Simulation summary

compound & space group & method & result & measured \\
\hline
InZnPd$_4$Lu$_2$ & P4/mmm, tetragonal & DFT (PBE) & bulk elastic modulus 110 GPa & - \\
PbTl$_3$RbTe$_3$ & C2/m, monoclinic & r²SCAN+rVV10 & E$_f$ -0.55 eV per atom & - \\
BaSe$_3$ (barium triselenide) & P$\bar{4}$2$_1$m, tetragonal & G0W0 from r²SCAN & smallest direct energy gap from single-shot GW with r²SCAN orbitals and eigenvalues 2.37 eV; ΔE$_g$ (direct minus fundamental, G0W0 from r²SCAN) 0.09 eV & smallest direct gap 1.7 eV (powder, optical absorption edge) \\
Fe$_3$O$_4$ (iron(II,III) oxide) & Cmmm, orthorhombic & r2SCAN meta-GGA & max. atomic moment 3.68 μB; J$_s$ 0.00 T; energy advantage of parallel spin alignment over the best alternative arrangement -221 meV per magnetic atom & Fe3O4 (Fd-3m): ordered moment 3.6 μB (single crystal, for Fe, 298 K, B (octahedral) site, possibly 1.2% Ti, room temperature uncertain); Fe3O4 (magnetite, Fd-3m): saturation magnetisation 0.598 T \\
rock-salt europium selenide & - & r²SCAN+U, with Eu²⁺ and U = 5 eV & position of the lowest unoccupied 4f level (r2SCAN+U) 10.7 eV; position of the highest occupied 4f level (r2SCAN+U) 0.4 eV & - \\
RbH$_2$SI & Pmma, orthorhombic & rev-vdW-DF2 & atomic volume 31.5 Å3/atom & - \\
AlBO$_3$ (aluminum orthoborate) & P6$_3$22, hexagonal & r2SCAN meta-GGA & atomic volume 8.1 Å3/atom & AlBO3 (R-3c): volume 7.91 Å³/atom (diffraction) \\
Ga$_4$Hf & I4/mmm, tetragonal & DFT (PBE) & density ρ 8.50 g/cm3; atomization energy per atom 3.67 eV per atom; Fermi-level density of states 0.32 per eV per atom & - \\
CoCaO$_3$ & Fdd2, orthorhombic & r2SCAN meta-GGA & density ρ 4.18 g/cm3; ΔE vs. competing phases 193 meV/atom; atomization energy per atom 4.90 eV per atom & - \\
CrAcHO$_2$ & P4$_2$/mnm, tetragonal & r²SCAN+rVV10 & E$_f$ -2.22 eV per atom & - \\
MnNi2Pt & P4/mmm & DFT (PBE) & density ρ 12.01 g/cm3; ΔE vs. competing phases 13 meV/atom; atomization energy per atom 4.96 eV per atom; Fermi-level density of states 0.77 per eV per atom & - \\
GaK$_3$F$_4$ & R3m, rhombohedral & r²SCAN+rVV10 & E$_f$ -2.69 eV per atom & - \\